Crystal	Space group	Case	Functional	Remark	Result	measured
B2 MnZn	Pm-3m, No. 221	Cu substitutional on Zn (Cu_Zn), 1 of 16 replaced	DFT (PBE)	-	substitution energy E_sub 0.08 eV	-
ordered Hf0.5Ti0.5Si2	P-1, No. 2	-	DFT (PBEsol)	-	lattice parameter along the a axis 3.592 Å; cell length b 7.195 Å; cell length c 8.011 Å	-
wurtzite CdTe	P63mc	neutral Cd interstitial, 36-atom cell, Cd-rich	DFT (PBE)	doubtful: it includes the strain energy of another functional's geometry	E_form 1.49 eV	-
WSeTe	-	two-dimensional structure	DFT (PBE)	doubtful	E_vac − E_VBM 4.59 eV	-
SnPb2Mg3Se6	C2/m, No. 12	(0 1 0) slab, thickness t = 6.2 Å	r2SCAN meta-GGA	doubtful: the gap is so narrow that the bands may be crossed or inverted	theoretical lowest direct band-gap energy E_dir 0.048 eV	-
rock-salt tin selenide	Fm-3m, No. 225	(1 1 0) slab, thickness t = 4.2 Å	DFT-LDA	-	E_vac − E_VBM 5.02 eV	SnSe (orthorhombic (GeS-type, Pnma)): ionisation energy = 4.92 eV ((100) face, XPS secondary cut-off)
Al2PN	-	two-dimensional structure	RPBE	-	electron affinity (EA) 3.62 eV	-
SrMg2 Laves phase	-	-	DFT (PBEsol)	-	atomic volume 30.4 Å³/atom	volume = 31.40 Å³/atom (diffraction)
orthorhombic palladium monogermanide	-	(0 1 0) slab, thickness t = 3.6 Å	PET-MAD-S 1.6 (machine-learned potential)	-	surface energy per unit area 0.92 J/m^2	-
ferrite (iron)	-	(1 1 0) slab, thickness t = 10.0 Å	DFT (PBE)	doubtful	magnetic moment per atom 2.47 μB per atom	-
ordered In0.5GaAl0.5S3	Cm, No. 8	two-dimensional structure, thickness of 2 layers	PBE+D3(BJ)	doubtful	E_vac − E_VBM 6.30 eV	-
α-BeCl2	Ibam	Se substituting for Cl, 1 in 20	DFT-LDA	-	total spin moment per cell 1 μ_B; maximum atom-resolved spin moment 0.362 μ_B	-